Calculated properties

MoGeSi in I4mm, No. 107, Nb-for-Mo substitution, on 1 of 9 sublattice sites by GGA-PBEsol → a 3.252 Å, lattice constant c 8.050 Å, average distance from the dopant site to its 10 nearest neighbors 2.674 Å, volume change per atom 0.878 %
AlScCS in Pmm2, No. 25 by GGA-PBE → a 3.509 Å, lattice parameter b 3.621 Å, lattice constant c 5.545 Å
MoZrS4 in P-6m2, No. 187, As-for-S substitution (next to 3 Zr), on 1 of 16 sublattice sites by PBE+D3(BJ) → a 3.315 Å, lattice constant c 12.17 Å, average distance from the dopant site to its 3 nearest neighbors 2.771 Å, volume change per atom -0.034 %
AlP in I-4m2, No. 119, As-for-P substitution, biaxial ε∥ = -0.8% on (001), doping level 1/27 by GGA-PBE → a 3.866 Å, lattice constant c 5.571 Å, average distance from the dopant site to its 4 nearest neighbors 2.442 Å, volume change per atom 0.280 %
TiTa3C4 in P4/mmm, No. 123, Zr-for-Ti substitution, on 1 of 4 sublattice sites by GGA-PBEsol → a 3.135 Å, lattice constant c 8.862 Å, average distance from the dopant site to its 6 nearest neighbors 2.263 Å, volume change per atom 1.366 %
CuSnO2 in P4mm by PBE+D3(BJ) → a 3.836 Å, volumetric mass density 5.722 g/cm3, nearest-neighbor distance averaged over all atoms 2.028 Å
CoPtSi2 in Pmc21 by GGA-PBEsol → a 3.366 Å, lattice parameter b 5.892 Å, lattice constant c 5.267 Å, volumetric mass density 9.862 g/cm3, nearest-neighbor distance averaged over all atoms 2.290 Å, closest atom–atom distance 2.257 Å
WMo3S7Se in P3m1, Re substituting for Mo (site 3 of 3), 16.7% Re by PBE+D3(BJ) → a 3.168 Å, lattice constant c 24.22 Å, average distance from the dopant site to its 6 nearest neighbors 2.388 Å, volume change per atom -0.216 %
Hg2SSe in P3m1 by GGA-PBEsol → a 4.254 Å, lattice constant c 6.963 Å, volumetric mass density 7.794 g/cm3, nearest-neighbor distance averaged over all atoms 2.580 Å, closest atom–atom distance 2.553 Å
IrNi3Si4 in Pm, No. 6, Al-for-Si substitution (site 2 of 4), x_Al = 25% by GGA-PBEsol → a 5.557 Å, lattice parameter b 3.009 Å, lattice constant c 5.976 Å, average distance from the dopant site to its 8 nearest neighbors 2.495 Å, volume change per atom 0.082 %
wolframite-type ScTaO4 in P2/c, Zr substituting for Sc, 1 in 4 by r²SCAN → a 4.823 Å, lattice parameter b 5.706 Å, lattice constant c 5.139 Å, average distance from the dopant site to its 6 nearest neighbors 2.120 Å, volume change per atom 1.153 %
Zn5HgS5Te in P3m1, No. 156, Cd-for-Zn substitution (site 5 of 5), on 1 of 15 sublattice sites by GGA-PBE → a 3.981 Å, lattice constant c 20.00 Å, average distance from the dopant site to its 4 nearest neighbors 2.559 Å, volume change per atom 1.451 %
BaSi6N8O in Cm, No. 8, Al-for-Si substitution (next to 3 N and 1 O), on 1 of 12 sublattice sites by r²SCAN → a 10.87 Å, lattice parameter b 8.182 Å, lattice constant c 4.886 Å, average distance from the dopant site to its 4 nearest neighbors 1.794 Å, volume change per atom 1.589 %
VTaS4 in P-6m2, No. 187, Cr-for-Ta substitution, on 1 of 4 sublattice sites by PBE+D3(BJ) → a 3.205 Å, lattice constant c 11.75 Å, average distance from the dopant site to its 6 nearest neighbors 2.358 Å, volume change per atom -2.085 %
NaCl-type SnSe by GGA-PBE → a 6.047 Å [expt.: a = 6.02 Å (cF8)]
Ti4CN in Cmmm by GGA-PBEsol → a 6.985 Å, lattice parameter b 6.988 Å, lattice constant c 3.057 Å
Ge2Bi2Te5 in Cm, No. 8 by GGA-PBEsol → a 13.53 Å, lattice parameter b 6.088 Å, lattice constant c 9.552 Å, volumetric mass density 7.110 g/cm3, nearest-neighbor distance averaged over all atoms 2.871 Å, conventional-cell β 134.5 degrees [expt.: Ge2Bi2Te5 (trigonal, P-3m1): density = 7.17 g/cm³ (293 K, calculated from lattice parameters)]
NbHfSe4, nanosheet by GGA-PBE → a 3.618 Å, lattice parameter b 6.298 Å, nearest-neighbor distance averaged over all atoms 2.637 Å, thickness excluding van der Waals radii 3.265 Å, mean bond length at the Nb site for 6-fold coordination 2.632 Å
CoNi3Al4 in P4/mmm, Mn substituting for Co, 1 in 4 by GGA-PBEsol → a 2.847 Å, lattice constant c 11.51 Å, average distance from the dopant site to its 8 nearest neighbors 2.445 Å, volume change per atom 0.390 %
Al5Zn3 in P2/m, No. 10, Mg-for-Zn substitution (next to 8 Al and 4 Zn), on 1 of 12 sublattice sites by r²SCAN → a 4.794 Å, lattice parameter b 2.816 Å, lattice constant c 9.271 Å, average distance from the dopant site to its 12 nearest neighbors 2.838 Å, volume change per atom 1.317 %
Pb6S5Se in P-3m1, No. 164 by GGA-PBEsol → a 4.195 Å, lattice constant c 20.57 Å
Sc2Sr2CAs2 in P-6m2, No. 187, Ge-for-C substitution, on 1 of 4 sublattice sites by r²SCAN → a 4.125 Å, lattice constant c 12.77 Å, average distance from the dopant site to its 3 nearest neighbors 2.715 Å, volume change per atom 4.830 %
Ge5Si in I-4m2, No. 119 by GGA-PBE → a 4.042 Å, lattice constant c 17.11 Å, volumetric mass density 4.649 g/cm3, nearest-neighbor distance averaged over all atoms 2.466 Å, minimum interatomic distance excluding H atoms 2.447 Å
BiSb3Se2Te4 in Cm, No. 8 by PBE+D3(BJ) → a 19.71 Å, lattice parameter b 4.208 Å, lattice constant c 7.297 Å, volumetric mass density 6.871 g/cm3, nearest-neighbor distance averaged over all atoms 2.983 Å, conventional-cell β 97.00 degrees
HfZrSSe3 in P3m1, As substituting for Se (site 1 of 3), 1 in 12 by PBE+D3(BJ) → a 3.689 Å, lattice constant c 11.84 Å, average distance from the dopant site to its 3 nearest neighbors 2.660 Å, volume change per atom -1.540 %
Mn2Ba3O8 in R-3m, No. 166 by r²SCAN → a 5.717 Å, lattice constant c 21.44 Å [expt.: a = 5.711, c = 21.444 Å (rhombohedral (hexagonal setting), powder, 300 K, hexagonal setting, diffraction)]
MoWC in P3m1, No. 156 by GGA-PBEsol → a 3.030 Å, lattice constant c 4.635 Å, volumetric mass density 13.15 g/cm3, nearest-neighbor distance averaged over all atoms 2.106 Å, closest atom–atom distance 2.106 Å
Cd2Sn2AsP3 in C2, In substituting for Cd, 1 in 8 by r²SCAN → a 13.16 Å, lattice parameter b 5.988 Å, lattice constant c 6.011 Å, average distance from the dopant site to its 4 nearest neighbors 2.606 Å, volume change per atom 1.052 %
low cristobalite (SiO2), Ge-for-Si substitution, on 1 of 8 sublattice sites by GGA-PBEsol → a 5.037 Å, lattice constant c 7.019 Å, average distance from the dopant site to its 4 nearest neighbors 1.737 Å, volume change per atom -0.622 %
Zn2CdMgS4 in P3m1, No. 156 by GGA-PBE → a 3.971 Å, lattice constant c 13.04 Å, volumetric mass density 3.689 g/cm3, nearest-neighbor distance averaged over all atoms 2.397 Å, closest atom–atom distance 2.352 Å
Sn4PbSe5 in I4/mmm, No. 139, Cl-for-Se substitution (next to 4 Pb and 2 Sn), x_Cl = 10% by r²SCAN (remark: doubtful: the k-mesh, or the interpolation on it, may be too coarse) → a 4.279 Å, average distance from the dopant site to its 6 nearest neighbors 3.112 Å, volume change per atom 0.944 %
TaWMo3P5 in P3m1, Se substituting for P (site 5 of 5), 20% Se by LDA → a 3.235 Å, lattice constant c 16.16 Å, average distance from the dopant site to its 6 nearest neighbors 2.573 Å, volume change per atom 2.570 %